DFT results

Na2Au2TeSe in P4mm, at 0.5 GPa | PET-MAD-S 1.6 (machine-learned potential) | mean atomic volume: 23 Å³ per atom
wurtzite AlN in No. 186, -2.25% uniaxial strain along [11-20] | PBE | mean atomic volume: 11 Å³ per atom [lab value: unstrained AlN (P63mc): volume 10.43 Å³/atom (diffraction)]
Ga6PAs5 in No. 8 | GFN1-xTB (tight binding) | mean atomic volume: 24 Å³ per atom
Li5CrFe4O10 in R-3m | PBE+U | mean atomic volume: 9 Å³ per atom
wurtzite InP, +2% biaxial strain in the (0001) plane | rSCAN | mean atomic volume: 26 Å³ per atom [lab value: unstrained InP (F-43m): volume 25.41 Å³/atom (diffraction)]
half-Heusler MnPdSb | PBEsol | mean atomic volume: 20 Å³ per atom [lab value: volume 20.16 Å³/atom (diffraction)]
KScHf2O6 in Amm2, at 10 GPa | PBE | mean atomic volume: 13 Å³ per atom
Sr2ZrTiO6 in No. 87 | PBEsol | mean atomic volume: 13 Å³ per atom